{"compound": "Ta₂Ti₄O₁₃", "space_group": "#12", "method": "DFT-r2SCAN", "K0 [GPa]": 202}
{"compound": "Sn₆Ni₇Zr₆", "space_group": "#156", "method": "DFT-r2SCAN", "K0 [GPa]": 135}
{"compound": "Bi₁₇RhMg₁₇LiNa₁₈", "space_group": "#6", "method": "r2SCAN+rVV10", "K0 [GPa]": 27}
{"compound": "Sn₂AlPt₂NiZr₃Li", "space_group": "#44", "method": "DFT-PBEsol", "K0 [GPa]": 139}
{"compound": "Zr₅MgCe₂N₁₀", "space_group": "#8", "method": "DFT-r2SCAN", "K0 [GPa]": 200}
{"compound": "ordered CsTe₀.₇₅Se₀.₂₅", "space_group": "#55", "method": "r2SCAN+rVV10", "K0 [GPa]": 16}
{"compound": "AlMn₆Si", "space_group": "#123", "method": "DFT-r2SCAN", "K0 [GPa]": 126}
{"compound": "ScGeAsO₆", "space_group": "#149", "method": "r2SCAN+rVV10", "K0 [GPa]": 204}
{"compound": "GeTa₄O₁₂", "space_group": "#82", "method": "DFT-r2SCAN", "K0 [GPa]": 152}
{"compound": "Be₂ZrC₂", "space_group": "#164", "method": "DFT-r2SCAN", "K0 [GPa]": 216}
{"compound": "CsSc2Zr14Ga4Si10Sb2", "space_group": "Cmmm", "method": "DFT-r2SCAN", "K0 [GPa]": 100}
{"compound": "chalcopyrite zinc silicon diphosphide", "space_group": "#122", "experimental value": "bulk modulus 97.5 GPa (powder)", "method": "r2SCAN+rVV10", "K0 [GPa]": 96}
{"compound": "SnMg₇Y₂", "space_group": "#123", "method": "DFT-r2SCAN", "K0 [GPa]": 41}
{"compound": "CuLaGe", "space_group": "#194", "method": "DFT-r2SCAN", "K0 [GPa]": 83}
{"compound": "PbAl2S3", "space_group": "P-3m1", "method": "DFT-r2SCAN", "K0 [GPa]": 26}
{"compound": "trihafnium tetranitride (Hf₃N₄)", "space_group": "#63", "experimental value": "Hf3N4 (phase not stated): bulk modulus 227 GPa", "method": "DFT-r2SCAN", "K0 [GPa]": 250}
{"compound": "Ti₇AcRb₃₂O₃₁F", "space_group": "#1", "method": "DFT-r2SCAN", "K0 [GPa]": 32}
{"compound": "Ta₂LiN₃", "space_group": "#151", "method": "DFT-r2SCAN", "K0 [GPa]": 277}
{"compound": "LaCa₃H₉", "space_group": "#156", "method": "DFT-r2SCAN", "K0 [GPa]": 48}
{"compound": "CoNi₁₆Si₇O₃₂", "space_group": "#215", "method": "r2SCAN+U", "K0 [GPa]": 221}
{"compound": "In₂SiO₅", "space_group": "#2", "method": "DFT-r2SCAN", "K0 [GPa]": 133}
{"compound": "RbGd2H2S2", "space_group": "P63/mmc", "method": "DFT-r2SCAN", "K0 [GPa]": 52}
{"compound": "CrAlO₃", "space_group": "#161", "method": "DFT-r2SCAN", "K0 [GPa]": 244}
{"compound": "ScTa2S4", "space_group": "P21/m", "method": "DFT-r2SCAN", "K0 [GPa]": 89}